Calculations on MoTi2VO8 (Cmm2) with PET-OMat-S (machine-learned potential) (remark: without LO-TO splitting) yield a highest phonon wavenumber at q = 0 (without LO–TO splitting) of 838 cm-1.

With RPBE, we obtain for body-centered tetragonal zinc monoxide (-1% [001] uniaxial strain) (remark: without LO-TO splitting) a highest phonon wavenumber at q = 0 (without LO–TO splitting) of 562 cm-1. In the lab, unstrained ZnO (P63mc) shows a highest zone-centre phonon of 551.7 cm⁻¹ (single crystal, 10 K, inelastic neutron scattering).